Computed values

According to PBE, Ge2 N2 O1 (space group Cmc2₁) has a lattice parameter a of 9.460 Å, a cell length b of 5.849 Å, a c of 5.193 Å, a D_calc of 4.375 g/cm³, a mean nearest-neighbour (NN) spacing of 1.816 Å and a distance from oxygen to the closest atom in its first coordination shell of 1.793 Å. As measured, Ge2 N2 O1 (Cmc21) has a = 9.312, b = 5.755, c = 5.105 Å (time-of-flight neutron diffraction, on the paper's own axes).
At the PBEsol level, GeSc2SeTe3 (space group Imm2) (+1.5% uniaxial strain along [001]) shows a lattice parameter a of 5.693 Å, a cell length b of 5.717 Å, a c of 11.63 Å, a D_calc of 5.478 g/cm³, a mean nearest-neighbour (NN) spacing of 2.803 Å and a distance from selenium to the closest atom in its first coordination shell of 2.682 Å.
According to PBEsol, C4 Si3 Sn1 (space group P3m1) has a lattice parameter a of 3.199 Å, a c of 10.54 Å, a D_calc of 4.465 g/cm³, a mean nearest-neighbour (NN) spacing of 1.907 Å, a distance from tin to the closest atom in its first coordination shell of 2.058 Å and a longest Sn bond length in the first coordination shell of 2.193 Å.
According to PBEsol, α-quartz silicon dioxide (space group P3₂21) has a lattice parameter a of 4.958 Å, a c of 5.452 Å, a D_calc of 2.579 g/cm³, a mean nearest-neighbour (NN) spacing of 1.621 Å, a distance from oxygen to the closest atom in its first coordination shell of 1.621 Å and a longest O bond length in the first coordination shell of 1.625 Å. In the lab, SiO2 (P3221) shows a = 4.913, c = 5.405 Å (alpha quartz, 298 K, X-ray powder diffraction) and a density of 2.65 g/cm³ (β-quartz (low-temperature, trigonal), 298 K).
According to PBEsol, Cr1 Ni1 Se2 (space group P-3m1) has a lattice parameter a of 3.594 Å, a c of 5.546 Å, a D_calc of 7.190 g/cm³, a mean nearest-neighbour (NN) spacing of 2.486 Å, a distance from selenium to the closest atom in its first coordination shell of 2.475 Å and a longest Se bond length in the first coordination shell of 2.516 Å.
According to PBE+U, Eu1 O6 Sr1 Zr2 (space group Cmmm) has a lattice parameter a of 8.224 Å, a cell length b of 8.230 Å and a c of 4.209 Å.
According to PBE, In4PN3 (space group P-43m) has a lattice parameter a of 5.279 Å, a D_calc of 6.007 g/cm³ and a mean nearest-neighbour (NN) spacing of 2.263 Å.
According to PBEsol, Al1 C4 Si1 Ti6 (space group P-6m2) has a lattice parameter a of 3.048 Å, a c of 18.01 Å, a D_calc of 4.473 g/cm³ and a mean nearest-neighbour (NN) spacing of 2.201 Å. As measured, Ti3Si0.5Al0.5C2 (alloy, P63/mmc) has a density of 4.35 g/cm³ (polycrystal, 298 K).
At the PBEsol level, Na1 Sb2 Se4 Tl1 (space group C2/m) (ε_[001] = +2%, uniaxial) shows a lattice parameter a of 14.39 Å, a cell length b of 4.111 Å, a c of 7.353 Å, a D_calc of 6.116 g/cm³, a mean nearest-neighbour (NN) spacing of 2.857 Å and a distance from sodium to the closest atom in its first coordination shell of 3.013 Å.
At the PBEsol level, Pb1 Se2 Zn1 (space group R3m) shows a lattice parameter a of 4.057 Å, a c of 24.49 Å, a D_calc of 6.145 g/cm³, a mean nearest-neighbour (NN) spacing of 2.560 Å, a distance from lead to the closest atom in its first coordination shell of 2.815 Å and a longest Pb bond length in the first coordination shell of 2.815 Å.
According to PBE, Ge2 S1 Se3 (space group C2) (biaxial ε∥ = -1%, (100) plane) has a lattice parameter a of 11.15 Å, a cell length b of 6.007 Å, a c of 5.886 Å, a D_calc of 4.050 g/cm³, a mean nearest-neighbour (NN) spacing of 2.330 Å and a distance from germanium to the closest atom in its first coordination shell of 2.262 Å.
At the PBE level, Cd3 Mg1 S6 Zn2 (space group P3m1) shows a lattice parameter a of 4.036 Å, a c of 19.95 Å, a D_calc of 4.040 g/cm³, a mean nearest-neighbour (NN) spacing of 2.451 Å, a distance from magnesium to the closest atom in its first coordination shell of 2.458 Å and a longest Mg bond length in the first coordination shell of 2.464 Å.
At the PBE level, Cd1 O2 Zn1 (space group P3m1) (biaxial ε∥ = +1.5%, (0001) plane) shows a lattice parameter a of 3.482 Å, a c of 5.597 Å, a D_calc of 5.929 g/cm³, a mean nearest-neighbour (NN) spacing of 2.052 Å, a distance from cadmium to the closest atom in its first coordination shell of 2.182 Å and a longest Cd bond length in the first coordination shell of 2.232 Å.
According to PBE+U, GdZn2Al (space group R-3m) has a lattice parameter a of 6.190 Å and a c of 21.23 Å.
At the PBE level, Hf1 Mo3 N4 (space group C2/m) shows a lattice parameter a of 12.46 Å, a cell length b of 2.941 Å, a c of 5.014 Å, a D_calc of 10.28 g/cm³, a mean nearest-neighbour (NN) spacing of 2.186 Å and an angle between the a and c axes of the conventional cell of 113.3 °.
According to PBE, Fe3 Mo3 Si6 Zr1 (space group Cmm2) (under an applied pressure of 10 GPa) (remark: not the ground state) has a lattice parameter a of 5.021 Å, a cell length b of 8.867 Å, a c of 8.007 Å, a D_calc of 6.663 g/cm³, a mean nearest-neighbour (NN) spacing of 2.470 Å and a distance from iron to the closest atom in its first coordination shell of 2.422 Å.
At the PBEsol level, cubic barium plumbate (space group Pm-3m) shows a lattice parameter a of 4.293 Å, a D_calc of 8.241 g/cm³ and a mean nearest-neighbour (NN) spacing of 2.324 Å. Experimentally, it has a = 4.273 Å (cubic perovskite) and a density of 8.3 g/cm³ (perovskite).
At the PBE level, Cr3 O8 Si1 (space group Pmmm) shows a lattice parameter a of 2.850 Å, a cell length b of 6.231 Å, a c of 6.264 Å, a D_calc of 4.659 g/cm³ and a mean nearest-neighbour (NN) spacing of 1.864 Å.
According to r²SCAN, Ge2Si3 (space group R-3m) has a lattice parameter a of 3.908 Å, a c of 47.83 Å, a D_calc of 3.614 g/cm³ and a mean nearest-neighbour (NN) spacing of 2.378 Å.
At the PBE level, Ca3 Co2 P4 Pt2 (space group P-3m1) shows a lattice parameter a of 3.950 Å and a c of 15.11 Å.
At the PBE level, γ′-Fe₄C shows a lattice parameter a of 3.762 Å, a D_calc of 7.342 g/cm³, a mean nearest-neighbour (NN) spacing of 2.037 Å, a distance from iron to the closest atom in its first coordination shell of 1.881 Å and a longest Fe bond length in the first coordination shell of 2.660 Å.
At the PBEsol level, Ba2 Cl4 I2 Mg1 (space group I4/mmm) (under an applied pressure of 1 GPa) shows a lattice parameter a of 7.792 Å, a c of 10.30 Å, a D_calc of 3.689 g/cm³, a mean nearest-neighbour (NN) spacing of 2.649 Å, a distance from magnesium to the closest atom in its first coordination shell of 2.363 Å and a longest Mg bond length in the first coordination shell of 2.363 Å.
According to PBEsol, Mo1 P4 Ta2 W1 (space group P3m1) has a lattice parameter a of 3.246 Å, a c of 13.00 Å, a D_calc of 10.71 g/cm³ and a mean nearest-neighbour (NN) spacing of 2.473 Å.
According to PBE+U, Cu3 F12 K4 Ni1 (space group Im-3m) has a lattice parameter a of 8.163 Å.
According to LDA, titanium(II) sulfide (space group P6₃/mmc) (biaxial ε∥ = +2.25%, (0001) plane) has a lattice parameter a of 3.255 Å, a c of 6.247 Å, a D_calc of 4.632 g/cm³, a mean nearest-neighbour (NN) spacing of 2.443 Å, a distance from titanium to the closest atom in its first coordination shell of 2.443 Å and a longest Ti bond length in the first coordination shell of 2.443 Å. Experimentally, unstrained TiS (NiAs type, P63/mmc) has a = 3.299, c = 6.38 Å (298 K). Experimentally, unstrained TiS (hexagonal, P63/mmc) has a density of 4.46 g/cm³ (theoretical density).
At the PBE+D3(BJ) level, Mo1 S4 Ta1 (space group C2/m) (ε_[010] = +3%, uniaxial) shows a lattice parameter a of 24.41 Å, a cell length b of 3.329 Å, a c of 5.561 Å, a D_calc of 6.112 g/cm³, a mean nearest-neighbour (NN) spacing of 2.423 Å and a distance from sulfur to the closest atom in its first coordination shell of 2.407 Å.
At the PBEsol level, Cu3 In1 O2 (space group R-3m) (biaxial ε∥ = +3.6%, (0001) plane) shows a lattice parameter a of 5.941 Å, a c of 9.263 Å, a D_calc of 5.938 g/cm³, a mean nearest-neighbour (NN) spacing of 1.932 Å, a distance from indium to the closest atom in its first coordination shell of 2.461 Å and a longest In bond length in the first coordination shell of 2.461 Å.
According to PBE, stannic oxide (space group P3₁21) (under an applied pressure of 5 GPa) has a lattice parameter a of 4.972 Å, a c of 6.055 Å, a D_calc of 5.791 g/cm³, a mean nearest-neighbour (NN) spacing of 1.959 Å and an average distance from the Sn site to its 4 nearest neighbors of 1.969 Å. Experimentally, SnO2 (tetragonal, P42/mnm) at ambient pressure has a density of 6950 kg/m³ (293 K).
At the PBE+U level, F7 Fe1 Hg1 Na2 (space group Ima2) shows a lattice parameter a of 11.05 Å, a cell length b of 7.775 Å and a c of 7.917 Å.
At the PBEsol level, Al1 In2 P1 Sb2 (space group Cm) shows a lattice parameter a of 14.40 Å, a cell length b of 4.374 Å, a c of 6.174 Å, a D_calc of 5.002 g/cm³, a mean nearest-neighbour (NN) spacing of 2.535 Å and an angle between the a and c axes of the conventional cell of 115.0 °.
At the PBEsol level, lutetium scandate (space group R3m) shows a lattice parameter a of 3.475 Å, a c of 18.34 Å, a D_calc of 6.958 g/cm³, a mean nearest-neighbour (NN) spacing of 2.070 Å, a distance from oxygen to the closest atom in its first coordination shell of 2.015 Å and a longest O bond length in the first coordination shell of 2.299 Å.
At the PBEsol level, As1 Pb2 S6 Sc1 (space group Fm-3m) shows a lattice parameter a of 9.573 Å, a D_calc of 5.501 g/cm³ and a mean nearest-neighbour (NN) spacing of 2.562 Å.